Calculated properties

With r2SCAN, we obtain for CsCl-type TlI a cell volume per atom of 38 Å^3/atom. When it is measured, the volume is 36.99 Å³/atom (diffraction). Calculations on GeS (space group R3m) (-2% uniaxial strain parallel to [0001]) with MACE-MPA-0 (machine-learned potential) yield a total energy per atom referenced to zero strain of 0.572 meV per atom and a stress along the uniaxial loading direction (positive for tension) of -0.446 GPa. Calculations on ordered Cd0.5Zn0.5CS3 (space group R-3) with PBE yield a theoretical min. direct gap of 1.219 eV. With PBEsol, we obtain for In3Ga4N7 (space group R3m) (remark: doubtful: the gap is so narrow that the bands may be crossed or inverted) a theoretical band gap of 0.1 eV. With PET-OMAD-S (machine-learned potential), we obtain for ordered In0.75Ga0.25Sb0.25As0.75 (space group Pm) an elastic-constant Debye temperature TD of 223.7 K. Calculations on Fe2Co2BC (space group Pm) (+1.5% uniaxial strain parallel to [100]) with PBEsol yield an a-axis lattice constant of 4.421 angstrom, a length of lattice vector b of 2.827 angstrom, a c lattice constant of 4.436 angstrom, a calculated density of 7.561 g/cm3, an average nearest-neighbor distance ⟨dNN⟩ of 1.889 angstrom and a d_min(C–first shell) of 1.865 angstrom. With PBEsol, we obtain for IrPtSi2 (space group P2_1/m) (-1.5% isotropic strain within the (100) plane) an electronic density of states near the Fermi level (within about 0.2 eV) of 0.151 states/eV per atom, a total energy per atom referenced to zero strain of 8.737 meV per atom and an average in-plane normal stress (+ tensile, − compressive) of -6.454 GPa. Calculations on NbTi3C4 (space group R-3m) with MACE-MPA-0 (machine-learned potential) yield a ΔEf of -0.8 eV per atom.